According to DFT (PBEsol), GaAsS₄ (No. 82) (at 3 GPa) (remark: without LO-TO splitting) has a highest-frequency Γ mode without LO–TO splitting of 404 1/cm.
At the PET-OMat-S+D3(BJ) (machine-learned potential) level, ordered BaSe₀.₈Te₀.₂ (No. 71) (remark: without LO-TO splitting) shows a highest-frequency Γ mode without LO–TO splitting of 148 1/cm.
At the HSE06 hybrid DFT level, Heusler Co2MnGa (Fm-3m) (remark: doubtful; without LO-TO splitting) shows a highest-frequency Γ mode without LO–TO splitting of 254 1/cm. Experimentally, Co2MnGa (Fm-3m) has a highest zone-centre phonon of 260 cm⁻¹ (film, room-temperature infrared reflectance and transmittance).
According to SevenNet-l3i5 (machine-learned potential), Ba₂MgIn₃ (No. 8) (+1.5% biaxial strain in the (001) plane) (remark: without LO-TO splitting) has a highest-frequency Γ mode without LO–TO splitting of 182 1/cm.
According to DFT (PBEsol), GeGa₂O₄ (No. 40) (-2% biaxial strain in the (010) plane) (remark: without LO-TO splitting) has a highest-frequency Γ mode without LO–TO splitting of 815 1/cm.
At the r2SCAN meta-GGA level, Ge₂Sn₂S₃Se (No. 160) (+3.38% shear strain between [1-100] and [0001]) (remark: doubtful: it relaxed to a cell whose proportions differ from the given one's by over 8%; without LO-TO splitting) shows a highest-frequency Γ mode without LO–TO splitting of 266 1/cm.
According to r²SCAN+D3(BJ), AsP₃O₄F₄ (No. 1) (remark: without LO-TO splitting) has a highest-frequency Γ mode without LO–TO splitting of 931 1/cm.
At the r2SCAN meta-GGA level, eta-AuSn₄ (No. 68) (+1.6% uniaxial strain along [001], other dimensions held) (remark: without LO-TO splitting) shows a highest-frequency Γ mode without LO–TO splitting of 130 1/cm.
At the rev-vdW-DF2 level, 1T-HfS₂ (-4.5% uniaxial strain along [11-20]) (remark: without LO-TO splitting) shows a highest-frequency Γ mode without LO–TO splitting of 339 1/cm. Experiment gives unstrained HfS2 (1T, P-3m1) a highest zone-centre phonon of 337.4 cm⁻¹ (single crystal, 300 K, Raman scattering).
At the HSE06 hybrid DFT level, CuAl2-type Zr₂Ni (remark: without LO-TO splitting) shows a highest-frequency Γ mode without LO–TO splitting of 205 1/cm.
At the HISS level, La₂PdCuGe₂ (No. 187) (remark: without LO-TO splitting) shows a highest-frequency Γ mode without LO–TO splitting of 221 1/cm.
At the SevenNet-0 (machine-learned potential) level, ScSbS (No. 129) (remark: without LO-TO splitting) shows a highest-frequency Γ mode without LO–TO splitting of 198 1/cm.
According to HSE06 hybrid DFT, FrRb₂Ag₃Bi₂ (No. 166) (remark: without LO-TO splitting) has a highest-frequency Γ mode without LO–TO splitting of 169 1/cm.
At the MACE-MPA-0 (machine-learned potential) level, BaLaNb₂O₆ (No. 123) (remark: without LO-TO splitting) shows a highest-frequency Γ mode without LO–TO splitting of 623 1/cm.
According to HSE06 hybrid DFT, Nb₂BAs (No. 194) (remark: without LO-TO splitting) has a highest-frequency Γ mode without LO–TO splitting of 628 1/cm.
According to r2SCAN meta-GGA, PbLaNaSeTe₂ (No. 63) (remark: without LO-TO splitting) has a highest-frequency Γ mode without LO–TO splitting of 239 1/cm.